- TiMo2VS8 (P3m1), Sc substituting for Mo (site 1 of 2), 1 in 6: PBEsol+DMFT largest persistent d-electron local moment in the paramagnet 0.520 μ_B, largest instantaneous d-shell magnetic moment 1.826 μ_B
- CaLaSe2(0 0 1) (I41/amd), 11.9 Å slab: r²SCAN surface energy per unit area 0.50 J m⁻²
- CuAlTe2 (I-42d), Ir substituting for Cu, 1 in 8: HSE calculated max. energy gap near E_F 0.987 eV, calculated energy gap between occupied and unoccupied states 0.000 eV; vs observed: undoped CuAlTe2 (I-42d): band gap = 2.06 eV
- Al3In2Sb5(1 0 0) (I-4m2), 8.9 Å slab: AM05 E_vac − E_CBM 3.76 eV